{"compound": "half-Heusler ScRhTe", "system": "(001) in-plane biaxial strain of +1.5%", "method": "HSE06 hybrid DFT", "calculated minimum direct band gap [eV]": 0.886, "strain energy [meV/atom]": 5.535, "mean in-plane stress σ∥ (positive = tensile) [GPa]": 2.860}
{"compound": "anatase-type TaNO", "system": "(001) in-plane biaxial strain of -0.75%", "experiment": "unstrained TaNO (C2/m): smallest direct gap 2.59 eV (powder, optical)", "method": "WC", "calculated minimum direct band gap [eV]": 1.959}
{"compound": "tetragonal GeC", "space_group": "P4₂/mnm", "system": "at the lattice parameters of SiC", "method": "SCAN", "calculated minimum direct band gap [eV]": 2.868}
{"compound": "KYSSe", "space_group": "R3m", "method": "DFT (PBEsol)", "calculated minimum direct band gap [eV]": 2.636}
{"compound": "monoclinic CaAuO₂", "space_group": "C2/m", "system": "at the lattice parameters of SrAuO₂", "method": "rVV10", "calculated minimum direct band gap [eV]": 1.452}
{"compound": "rhombohedral RbTlPb₂Cl₆", "space_group": "R3", "method": "DD-RSH-CAM+SOC", "calculated minimum direct band gap [eV]": 3.550}
{"compound": "YAlO3", "space_group": "Imma", "system": "-3% uniaxial strain along [100]", "method": "DD-r2SCANH+SOC", "calculated minimum direct band gap [eV]": 7.238}
{"compound": "trigonal AlSiCN", "space_group": "P3m1", "system": "biaxially strained by +3% in the (112̄0) plane, cell otherwise fixed", "method": "PBEsol+D3(BJ)", "calculated minimum direct band gap [eV]": 3.616}
{"compound": "MgLuNO", "space_group": "Pmc21", "system": "on the lattice of MgLaNO", "method": "DD-r2SCANH", "calculated minimum direct band gap [eV]": 3.543}
{"compound": "double perovskite Sr₂AlTaO₆", "system": "(110) in-plane biaxial strain of +2%", "method": "r2SCANh", "calculated minimum direct band gap [eV]": 4.824}
{"compound": "orthorhombic LaIBr₂", "space_group": "Cmc2₁", "system": "+2% uniaxial deformation along [100]", "method": "HSE06+D3(BJ)", "calculated minimum direct band gap [eV]": 3.615, "strain energy [meV/atom]": 1.998, "uniaxial stress (tension positive) [GPa]": 0.972}
{"compound": "tetragonal MgAg₂SiTe₄", "space_group": "I4̄2m", "system": "(100) in-plane biaxial strain of -1%", "method": "B1WC", "calculated minimum direct band gap [eV]": 1.411}